Computed values

| formula | space group | functional | volume [Å³ per atom] | observed |
|---|---|---|---|---|
| rhombohedral LaWAs3 (lanthanum tungsten arsenide) | No. 167 | PBEsol | 22 | - |
| alpha-PbO2-type SnO2 | Pbcn | PET-OMAD-S (machine-learned potential) | 12 | SnO2 (P42/mnm): volume = 11.92 Å³/atom (diffraction) |